Computed values

## Ta$_{3}$WCo$_{2}$ (Fmm2)
EAM (force field) results
average volume per atom: 15.3 Å^3/atom

## Ba$_{2}$SeH$_{2}$ (P$\bar{3}$m1)
r2SCAN+D4 results
average volume per atom: 27.2 Å^3/atom

## InAl$_{3}$As$_{4}$ (P$\bar{4}$3m), -1.6% uniaxial strain along [001]
GGA-PBEsol results
average volume per atom: 24.0 Å^3/atom

## ZnSnP$_{2}$ (P$\bar{4}$m2)
SCAN results
average volume per atom: 22.5 Å^3/atom

## BaCaMo4O8 (Amm2), +1.2% uniaxial strain along [001]
r2SCAN+SOC results
average volume per atom: 11.9 Å^3/atom

## CaO$_{2}$ (C2/c), +2% uniaxial strain along [010]
PET-MAD-S 1.6 (machine-learned potential) results
average volume per atom: 12.4 Å^3/atom

## Pb$_{2}$Cd$_{2}$S$_{3}$Te (Pm), +4.5% uniaxial strain along [010]
DFT-LDA results
average volume per atom: 28.6 Å^3/atom

## NiB$_{4}$ (R$\bar{3}$m), +2% biaxial strain in the (0001) plane
r²SCAN results
average volume per atom: 7.5 Å^3/atom

## Ti$_{3}$Cu (Pm$\bar{3}$n)
r2SCAN+SOC results
average volume per atom: 15.4 Å^3/atom
observed: Ti3Cu (P4/mmm): volume 15.53 Å³/atom (diffraction)

## MnP-type NiSi, +1.5% uniaxial strain along [010]
MACE-MPA-0 (machine-learned potential) results
average volume per atom: 12.1 Å^3/atom
observed: unstrained NiSi (Pnma): volume 12.09 Å³/atom (diffraction)

## Pd$_{5}$Sn$_{7}$ (I4mm), -3% uniaxial strain along [100]
HSE results
average volume per atom: 20.8 Å^3/atom

## Rb$_{5}$AuI$_{4}$ (I4/mmm)
AM05 results
average volume per atom: 50.4 Å^3/atom